Calculated properties

1. FeNb2O6 (C2/m): PBEsol V/N 12.1 Å³ per atom; vs experiment: FeNb2O6 (Pbcn): volume 11.47 Å³/atom (diffraction)
2. MgPdAuZn (F-43m), (110) surface, 13.3 Å film: r²SCAN N(E) within ~0.2 eV of E_F 0.382 states/eV per atom
3. hexagonal InV4C2Sb(11-20) surface (No. 187), d_slab = 7.7 Å: HISS N(E) within ~0.2 eV of E_F 0.313 states/eV per atom
4. hexagonal Zn2BeSTe2 (No. 186), substitutional Cl impurity at the S site (Cl_S), 1-in-8 replacement: r²SCAN+rVV10 (remark: doubtful: the moment doesn't fit the electron count, so bands are partly filled on this k-mesh) theoretical largest gap near E_F 0.828 eV, theoretical energy gap between occupied and unoccupied states 0.000 eV